{"compound": "CsNa2RhCl6", "space_group": "R-3", "system": "at 4 GPa", "method": "DFT-PBEsol", "remark": "without LO-TO splitting", "top zone-centre optical mode [cm⁻¹]": 344}
{"compound": "CsIrSe2", "space_group": "P63/mmc", "method": "DFT-PBEsol", "remark": "doubtful", "static k value": 13.3}
{"compound": "Sr8Co3Ru", "space_group": "Pm-3m", "method": "DFT-PBEsol", "remark": "without LO-TO splitting", "top zone-centre optical mode [cm⁻¹]": 135}
{"compound": "LiIn2SbS2", "space_group": "I-4m2", "method": "DFT (r2SCAN)", "electron band mass [mₑ]": 0.08}
{"compound": "CsRb2NbSe3Te", "space_group": "Cm", "system": "+3% uniaxial strain along [010]", "method": "DFT-PBEsol", "softest optical mode frequency at q = 0 (negative if unstable) [cm⁻¹]": 29.08}
{"compound": "Ti2ZnGa", "space_group": "P4/mmm", "method": "r2SCAN+rVV10", "theoretical band gap Eg [eV]": 0.00}
{"compound": "Mo3W", "space_group": "Pm-3n", "method": "EAM (force field)", "mean atomic volume [Å³ per atom]": 16.4}
{"compound": "RbKO2", "space_group": "C2/c", "method": "hybrid DFT (HSE06)", "mean atomic volume [Å³ per atom]": 20.8}
{"compound": "Ti5Rh4Al", "space_group": "P4/mmm", "method": "DFT-PBEsol", "softest optical mode frequency at q = 0 (negative if unstable) [cm⁻¹]": 60.53}
{"compound": "Li2HgCl3I", "space_group": "P1", "method": "rev-vdW-DF2", "mean atomic volume [Å³ per atom]": 27.8}
{"compound": "MgCd4Te5", "space_group": "I-4m2", "system": "-3% biaxial strain in the (001) plane, other dimensions held", "method": "DFT-PBEsol", "total energy per atom referenced to zero strain [meV/atom]": 17.73, "mean in-plane stress σ∥ (positive = tensile) [GPa]": -2.974}
{"compound": "Na2YAgI6", "space_group": "R3", "method": "MACE-MPA-0 (machine-learned potential)", "K0 [GPa]": 9}
{"compound": "Cd3ZnS2Se2", "space_group": "P3m1", "method": "hybrid DFT (HSE06)", "theoretical band gap Eg [eV]": 1.78}
{"compound": "tetragonal perovskite KNbO3", "method": "DFT (r2SCAN)", "lattice parameter a [Å]": 3.976, "lattice parameter c [Å]": 4.105, "density [g cm⁻³]": 4.606, "mean nearest-neighbor separation [Å]": 2.092, "shortest Nb nearest-neighbour distance [Å]": 1.845, "maximum distance from Nb to its first-shell neighbors [Å]": 2.260, "measured": "a = 4.002, c = 4.064 Å (tetragonal perovskite); KNbO3 (orthorhombic, Amm2): density 4.621 g/cm³ (single crystal)"}
{"compound": "In2Sb2S3Se3", "space_group": "R3m", "system": "+2% biaxial strain in the (0001) plane, other dimensions held", "method": "r2SCAN+D3(BJ)", "total energy per atom referenced to zero strain [meV/atom]": 7.929, "mean in-plane stress σ∥ (positive = tensile) [GPa]": 2.455}
{"compound": "Au3PS4", "space_group": "Pmn21", "method": "DFT (r2SCAN)", "remark": "doubtful: it relaxed to a cell whose proportions differ from the given one's by over 8%", "mean atomic volume [Å³ per atom]": 23.7}
{"compound": "Pb2SeTe", "space_group": "I-42d", "method": "hybrid DFT (HSE06)", "ΔEf [eV per atom]": -0.32}
{"compound": "CdSnO3", "space_group": "P21/m", "system": "-2.25% uniaxial strain along [010], other dimensions held", "method": "DFT (r2SCAN)", "remark": "without LO-TO splitting", "top zone-centre optical mode [cm⁻¹]": 695}
{"compound": "Ag2Cu", "space_group": "P4/nmm", "method": "PET-MAD-S 1.6 (machine-learned potential)", "remark": "without LO-TO splitting", "top zone-centre optical mode [cm⁻¹]": 206}
{"compound": "tetragonal YC2", "space_group": "I4/mmm", "system": "-2% biaxial strain in the (001) plane", "method": "DFT-PBEsol", "softest optical mode frequency at q = 0 (negative if unstable) [cm⁻¹]": 375.6}
{"compound": "TiSiO4", "space_group": "Cmmm", "system": "at 10 GPa", "method": "DFT (r2SCAN)", "lattice parameter a [Å]": 6.142, "lattice parameter b [Å]": 6.202, "lattice parameter c [Å]": 2.766, "density [g cm⁻³]": 4.411, "mean nearest-neighbor separation [Å]": 1.799, "shortest Si nearest-neighbour distance [Å]": 1.769}
{"compound": "IrRhHgGa", "space_group": "F-43m", "method": "DFT (r2SCAN)", "ΔEf [eV per atom]": -0.03}
{"compound": "Ga2SiSe", "space_group": "I-42d", "system": "+1% biaxial strain in the (100) plane", "method": "DFT (LDA)", "mean atomic volume [Å³ per atom]": 22.8}
{"compound": "PbSnSTe", "space_group": "P21/m", "method": "DFT (r2SCAN)", "hole effective mass mh* harmonically averaged over directions [mₑ]": 0.127}
{"compound": "MnGa2", "space_group": "P4/mmm", "method": "DFT (r2SCAN)", "ΔEf [eV per atom]": -0.16}
{"compound": "Al4P2AsSb", "space_group": "P3m1", "method": "DFT-PBEsol", "mean atomic volume [Å³ per atom]": 23.0}
{"compound": "CuSiP2", "space_group": "I-42d", "system": "on the lattice of CuGeP2", "method": "DFT-PBEsol", "softest optical mode frequency at q = 0 (negative if unstable) [cm⁻¹]": 105.7}
{"compound": "VSb2", "space_group": "I4/mcm", "system": "-3% biaxial strain in the (110) plane", "method": "DFT (r2SCAN)", "mean atomic volume [Å³ per atom]": 19.2, "measured": "unstrained VSb2 (I4/mcm): volume 20.18 Å³/atom (293 K, diffraction)"}
{"compound": "CsBe4As3", "space_group": "P4/mmm", "method": "DFT-PBEsol", "Debye temperature ΘD from the average sound velocity [K]": 356.7}
{"compound": "Ca4SbAs", "space_group": "P4/mmm", "method": "AM05", "mean atomic volume [Å³ per atom]": 29.4}
{"compound": "InGa5P3As3", "space_group": "P3m1", "method": "WC", "hole effective mass mh* harmonically averaged over directions [mₑ]": 0.157}
{"compound": "NbW2CN2", "space_group": "Amm2", "method": "DFT (r2SCAN)", "lattice parameter a [Å]": 2.855, "lattice parameter b [Å]": 2.918, "lattice parameter c [Å]": 15.14, "density [g cm⁻³]": 13.18, "mean nearest-neighbor separation [Å]": 2.182}